DFT results

[GGA-PBE] monoclinic AlCo₂AuO₄ [C2/m, monoclinic]: density of states N(E) averaged over approximately E_F ± 0.2 eV = 0.336 states/eV per atom
[Stillinger-Weber (force field)] zinc-blende ZnS [F-43m]: polycrystalline P-wave velocity = 5.136 km/s, transverse sound velocity v_t of the polycrystalline aggregate = 2.309 km/s, θ_D^el = 286.8 K [experimental value: longitudinal speed of sound 5.31 km/s (sphalerite, mean value for mineral), transverse speed of sound 2.56 km/s (sphalerite, mean value for mineral), Debye temperature 350 K (zinc blende, from elastic constants)]
[r²SCAN+rVV10] tetragonal PZT 50/50 [P4mm, tetragonal], under biaxial strain of -1.2% in the (001) plane (remark: without LO-TO splitting): ω_max(Γ) = 810 1/cm
[r²SCAN] L12 Pt₃Mn [Pm3̄m, cubic]: bulk modulus B = 229 GPa
[MACE-MPA-0+D3(BJ) (machine-learned potential)] wurtzite CuI [P63mc], +0.8% uniaxial strain along [0001]: elastic strain energy = 0.284 meV atom⁻¹, axial stress under uniaxial loading (tensile positive) = 0.430 GPa
[GGA-PBEsol] orthorhombic VGaLiS₄ [Imma, orthorhombic], under biaxial strain of +2% in the (100) plane: distance from S to its farthest first-shell neighbor = 2.549 Å, relative change in the (100) interplanar spacing = -2.351 %
[PBE+D3(BJ)] Mg2SSe [P-4m2], -0.8% uniaxial strain along [001]: elastic strain energy = 0.123 meV atom⁻¹, axial stress under uniaxial loading (tensile positive) = -0.180 GPa
[GGA-PBE] tetragonal tungstic oxide [P4̄2₁m, tetragonal] (remark: without LO-TO splitting): ω_max(Γ) = 1015 1/cm
[GGA-PBE] B1 silicon carbide, under biaxial strain of +3% in the (001) plane: volume = 8.6 Å³ per atom [experimental value: unstrained SiC (R3m): volume 10.35 Å³/atom (diffraction)]
[LDA] rhombohedral ZrLaBr₂ [R3m, rhombohedral], under biaxial strain of -1% in the (0001) plane: volume = 27.5 Å³ per atom
[PET-OMat-S (machine-learned potential)] ZrHfAs₂I₂, nanosheet (remark: without LO-TO splitting): ω_max(Γ) = 212 1/cm
[PET-MAD-S 1.6 (machine-learned potential)] orthorhombic MoVGeSi₃ [Amm2, orthorhombic]: bulk modulus B = 177 GPa
[PW91] B2 NiTi [Pm-3m] (remark: doubtful: it includes the strain energy of another functional's geometry): enthalpy of formation = -0.35 eV per atom [experimental value: formation enthalpy -15.9 kcal/mol (CsCl type, 298 K)]
[PET-OMAD-S (machine-learned potential)] Cd6Mg2S3Se5 [R3m]: elastic stiffness constant C44 = 37.47 GPa, VRH Poisson's ratio = 0.292, polycrystalline P-wave velocity = 4.382 km/s, transverse sound velocity v_t of the polycrystalline aggregate = 2.375 km/s, θ_D^el = 286.8 K
[MACE-MPA-0 (machine-learned potential)] orthorhombic RuTiCo₂Si₈ [Pmm2, orthorhombic]: bulk modulus B = 153 GPa
[GGA-PBEsol] rhombohedral ordered GaAs₀.₂₅Sb₀.₇₅ [R3m, rhombohedral], +4.5% (0001) biaxial strain, out-of-plane dimension fixed: mean nearest-neighbour distance = 2.631 Å, smallest first-neighbour distance of gallium = 2.484 Å, distance from Ga to its farthest first-shell neighbor = 2.711 Å
[GGA-PBEsol] spinel V₃O₄, under biaxial strain of -1.2% in the (001) plane: crystal density = 4.914 g/cm3, mean nearest-neighbour distance = 1.952 Å, distance from V to its farthest first-shell neighbor = 2.051 Å, relative change in the (001) interplanar spacing = 4.960 %
[rev-vdW-DF2] tetragonal ordered Sn₀.₅Ge₀.₅O [P4/nmm, tetragonal]: calculated band gap E_g = 0.49 eV
[HSE06@PBE] trigonal germanium monohydride [P3̄m1, trigonal]: calculated band gap E_g = 1.67 eV
[HSE06@PBE] tetragonal NbTaK₂O₆ [P4mm, tetragonal], +1.6% (001) biaxial strain, out-of-plane dimension fixed: calculated band gap E_g = 3.38 eV [experimental value: unstrained KTa0.5Nb0.5O3 (alloy): band gap 3.6 eV]
[PBE+U] trigonal NiCdNaF₆ [P3̄1c, trigonal]: enthalpy of formation = -2.37 eV per atom
[LDA] WMo3S8 [Imm2], -3% uniaxial strain along [001]: calculated smallest valence-to-conduction band gap at the same k-point = 1.552 eV
[GGA-PBEsol] orthorhombic Ni₂FeMn [Cmmm, orthorhombic], under biaxial strain of -1.2% in the (100) plane: volume = 10.6 Å³ per atom
[r²SCAN] trigonal PbCdTe₂ [P3m1, trigonal] (remark: doubtful: it includes the strain energy of another functional's geometry): enthalpy of formation = -0.39 eV per atom
[GGA-PBEsol] monoclinic Sn₄Ni₃Co₃TeS₃ [Cm, monoclinic], -0.8% strain applied along the [010] axis: density of states N(E) averaged over approximately E_F ± 0.4 eV = 0.654 states/eV per atom, elastic strain energy = 0.363 meV atom⁻¹, axial stress under uniaxial loading (tensile positive) = -0.972 GPa
[MACE-MPA-0 (machine-learned potential)] ThIrCd [P-62m] (remark: without LO-TO splitting): ω_max(Γ) = 165 1/cm
[GGA-PBE] WC-type niobium mononitride, under biaxial strain of +1.5% in the (112̄0) plane: frequency of the lowest Γ-point optical mode (negative values denote imaginary frequencies) = 482.8 1/cm
[AM05] CSi2O6 [C2]: m_h* (harmonic average over directions) = 2.598 m0
[GGA-PBEsol] orthorhombic Al₃PAs₂ [Imm2, orthorhombic], -1.5% strain applied along the [010] axis: a = 3.969 Å, b lattice parameter = 11.72 Å, c-axis length = 5.649 Å, crystal density = 3.308 g/cm3, mean nearest-neighbour distance = 2.395 Å, smallest first-neighbour distance of phosphorus = 2.363 Å
[GGA-PBEsol] trigonal praseodymium sesquioxide [P3̄m1, trigonal], -1.5% strain applied along the [11̄00] axis: density of states N(E) averaged over approximately E_F ± 0.2 eV = 2.179 states/eV per atom, spin polarization near the Fermi level = 100 %, largest single-site spin moment (m_max) = 1.856 μB, elastic strain energy = 1.207 meV atom⁻¹, axial stress under uniaxial loading (tensile positive) = -1.901 GPa
[PBE+D3(BJ)] hexagonal ordered W₀.₅Mo₀.₅Se₂ [P6̄m2, hexagonal], +1.5% (0001) biaxial strain, out-of-plane dimension fixed (remark: doubtful): mean electronic dielectric constant ε_∞ = 13.73, long-wavelength index of refraction (isotropic average) = 3.705
[GGA-PBEsol] AlInN2 [R3m]: enthalpy of formation = -0.65 eV per atom